Simulation summary

At the revTPSS level, In₄P₂AsSb (Pm) shows a cell volume per atom of 28.8 Å3/atom.
At the PBEsol level, BaSrZnWO₆ (F4̄3m) shows a cell volume per atom of 12.9 Å3/atom.
According to PBEsol, Au₃Ag₂ (Immm) has a cell volume per atom of 16.8 Å3/atom.
Experiment gives Cs2O (R-3m) a volume of 33.10 Å³/atom (diffraction). According to LDA, anti-CdCl2-type Cs₂O (R3̄m) has a cell volume per atom of 30.7 Å3/atom.
According to PBEsol, ordered HgS₀.₅Te₀.₅ (R3m) has a cell volume per atom of 30.0 Å3/atom.
According to MACE-MPA-0 (machine-learned potential), LaSi2TaO8 (I-4m2) has a cell volume per atom of 12.1 Å3/atom.
At the PET-OMat-S (machine-learned potential) level, Zn₂SiGeN₄ (Pc) shows a cell volume per atom of 11.1 Å3/atom.
Measurements on Fe4N (P-43m) find a volume of 10.89 Å³/atom (diffraction). According to MACE-MPA-0 (machine-learned potential), gamma′-Fe4N (Pm-3m) has a cell volume per atom of 10.8 Å3/atom.
At the PET-OMat-S+D3(BJ) (machine-learned potential) level, In₂GaAl₂N₅ (Cm) shows a cell volume per atom of 12.5 Å3/atom.
At the PBE level, RhCo₂ (P3̄m1) shows a cell volume per atom of 12.3 Å3/atom.
At the PET-OMat-S (machine-learned potential) level, ordered AgI₀.₅Br₀.₅ (P4/nmm) shows a cell volume per atom of 27.1 Å3/atom.
At the PBE level, BaNaCuO₂ (C2/c) shows a cell volume per atom of 18.1 Å3/atom.
Measurements on ZnO (P63mc) find a volume of 11.90 Å³/atom (293 K, diffraction). At the PBE level, rocksalt ZnO (Fm3̄m) shows a cell volume per atom of 10.1 Å3/atom.
At the PBE level, TiVO₄ (Cmmm) shows a cell volume per atom of 10.4 Å3/atom.
At the MACE-MPA-0 (machine-learned potential) level, Y₂Sc₄AlInN₈ (P1̄) shows a cell volume per atom of 12.2 Å3/atom.
Measurements on GaAs (F-43m) find a volume of 22.59 Å³/atom (diffraction). At the PBEsol+D3 level, GaAs shows a cell volume per atom of 22.7 Å3/atom.
At the r²SCAN level, Al5P4As (Imm2) shows a cell volume per atom of 20.9 Å3/atom.
At the MACE-MPA-0 (machine-learned potential) level, In3AsSb2 (Imm2) shows a cell volume per atom of 33.9 Å3/atom.
According to PBE+D3(BJ), VSnS2Se2 (Pm) has a cell volume per atom of 21.2 Å3/atom.
At the PBE level, Hf₃Ru₃BiP₂ (P6̄) shows a cell volume per atom of 16.9 Å3/atom.
According to PBEsol, Hf₄NiP (P4/mcc) has a cell volume per atom of 17.4 Å3/atom.
According to PBEsol, ScAl2InO6 (R3) has a cell volume per atom of 10.0 Å3/atom.
At the MACE-MPA-0 (machine-learned potential) level, CrAu₄ (I4/m) shows a cell volume per atom of 17.6 Å3/atom.
Experiment gives TaS2 (Fmm2) a volume of 35.06 Å³/atom (diffraction). According to optB88-vdW, 1T-TaS₂ has a cell volume per atom of 19.7 Å3/atom.